Calculated properties

| Crystal | Symmetry | System | lab value | Theory | Remark | Result |
|---|---|---|---|---|---|---|
| HgCu2GeSSe3 | No. 8 | under an applied pressure of 2 GPa | - | GGA-PBEsol | - | volume per atom 21.3 Å³/atom |
| Hg5CdTe6 | No. 157 | - | - | HSE | doubtful: the gap is so narrow that the bands may be inverted | harmonic mean of the directional hole effective masses 0.092 m_e |
| VMg2O4 | No. 12 | - | - | r²SCAN | - | highest spin moment of any atom 0.862 μB |
| LaSbO3 | R3m | - | - | HSE | - | calculated direct band gap 4.904 eV |
| KSbS | No. 11 | - | - | HSE12s | - | calculated direct band gap 0.977 eV |
| Pd5Ti | No. 65 | - | - | GGA-PBEsol | without LO-TO splitting | highest phonon wavenumber at q = 0 (without LO–TO splitting) 222 cm⁻¹ |
| Ga4InAlP4Sb2 | No. 1 | - | - | optB86b-vdW | doubtful | conduction-band effective mass 0.08 m_e |
| In3PSb2 | No. 156 | - | - | PBEsol+SOC | - | density of states N(E) averaged over approximately E_F ± 0.2 eV 0.050 states/eV per atom |
| VMoGe4 | C2/m | - | - | r²SCAN | - | frequency of the lowest Γ-point optical mode (negative values denote imaginary frequencies) 139.1 cm⁻¹ |
| NaKTeBr6 | No. 149 | - | - | DFT-LDA | - | ⟨ε_∞⟩ 3.583; polarization-averaged long-wavelength refractive index 1.893; optical anisotropy Δn (n_e − n_o) -0.077 |
| CdZn3S4 | No. 221 | - | - | HSE | - | maximum phonon frequency at Γ (simulation cell) 305.4 cm⁻¹ |
| Al5P2As2Sb | No. 119 | - | - | GFN1-xTB (tight binding) | - | frequency of the lowest Γ-point optical mode (negative values denote imaginary frequencies) -37.03 cm⁻¹ |
| VMg4PAs6 | No. 8 | - | - | OFR2 | doubtful: it includes the strain energy of another functional's geometry | formation enthalpy -0.26 eV atom⁻¹ |
| Li2KAs | No. 166 | - | - | r²SCAN | - | formation enthalpy -0.73 eV atom⁻¹ |
| wurtzite BeS | No. 186 | (11-20) in-plane biaxial strain of +1.5% | - | GGA-PBEsol | - | frequency of the lowest Γ-point optical mode (negative values denote imaginary frequencies) 157.4 cm⁻¹ |
| TaFeTe3 | No. 11 | - | - | HSE06+D3(BJ) | - | density of states N(E) averaged over approximately E_F ± 0.4 eV 0.209 states/eV per atom; spin polarization near the Fermi level -19.58 %; highest spin moment of any atom 3.079 μB |
| InBNP | No. 156 | - | - | r²SCAN | - | formation enthalpy -0.26 eV atom⁻¹ |
| BaY2ZnSe5 | I4/mcm | - | - | TASK | - | calculated direct band gap 1.509 eV |
| TeO3 | R-3c | at 6 GPa | TeO3 (VF3-type rhombohedral (phase I, beta-TeO3), R-3c) at ambient pressure: band gap 3.25 eV (powder) | HSE | - | calculated E_gap 3.23 eV |
| Li2Ag2TiS4 | C222 | - | - | r²SCAN | - | frequency of the lowest Γ-point optical mode (negative values denote imaginary frequencies) -155.7 cm⁻¹; ⟨ε_∞⟩ 4.492; polarization-averaged long-wavelength refractive index 2.119 |
| Ba2SSe | No. 123 | - | - | GGA-PBEsol | - | static dielectric constant 15.1 |
| ZrTiSi2 | No. 12 | - | - | r²SCAN | - | density 4.959 g/cm3; mean distance to the closest neighbouring atom 2.697 Å; unit cell dimension a 5.835 Å; lattice constant b 7.700 Å; c lattice constant 2.955 Å; conventional unit-cell parameter β 99.95 degrees |
| Ru2MoNb3 | No. 65 | (001) in-plane biaxial strain of -0.75% | - | PET-MAD-S 1.6 (machine-learned potential) | without LO-TO splitting | highest phonon wavenumber at q = 0 (without LO–TO splitting) 233 cm⁻¹ |
| MoW2Nb2Ta | No. 65 | - | - | SG4 | - | density of states N(E) averaged over approximately E_F ± 0.2 eV 0.677 states/eV per atom; Hill-averaged shear modulus G_H 90.02 GPa; isotropic Young's modulus in the Voigt–Reuss–Hill (VRH) scheme 241.1 GPa; Voigt-Reuss-Hill Poisson ratio ν_VRH 0.339; longitudinal acoustic velocity (polycrystalline average) 5.145 km/s; polycrystalline transverse sound velocity 2.537 km/s |
| Si3Se4 | No. 55 | uniaxially strained by +0.8% along [010] | - | GGA-PBEsol | doubtful: it relaxed to a cell whose proportions differ from the given one's by over 8%; without LO-TO splitting | highest phonon wavenumber at q = 0 (without LO–TO splitting) 381 cm⁻¹ |
| Lu2GaAl2N5 | I-4m2 | - | - | HISS | - | calculated direct band gap 3.658 eV |
| AlB2-type YB2 | - | - | volume 11.98 Å³/atom (diffraction) | SCAN | - | volume per atom 12.1 Å³/atom |
| Rb4H2O2BrCl | No. 6 | - | - | DFT-LDA | - | Rb2HOBr–Rb2HOCl mixing energy (P21/m endmembers as reference) 2.384 meV per atom |
| Bi2Ca2Sr | No. 164 | - | - | PET-OMat-S+D3(BJ) (machine-learned potential) | - | Hill-averaged shear modulus G_H 15.59 GPa; isotropic Young's modulus in the Voigt–Reuss–Hill (VRH) scheme 39.65 GPa; single-crystal elastic constant C11 54.17 GPa; single-crystal elastic constant C12 22.61 GPa; single-crystal elastic constant C13 22.41 GPa; single-crystal elastic constant C33 29.76 GPa |
| Al2Ga3P2Sb3 | No. 160 | - | - | r²SCAN | - | formation enthalpy -0.32 eV atom⁻¹ |
| Fe2Se3 | No. 167 | - | - | HSE | without LO-TO splitting | highest phonon wavenumber at q = 0 (without LO–TO splitting) 346 cm⁻¹ |
| Na2TeI6 | No. 162 | - | - | r2SCAN+D3(BJ) | - | volume per atom 39.4 Å³/atom |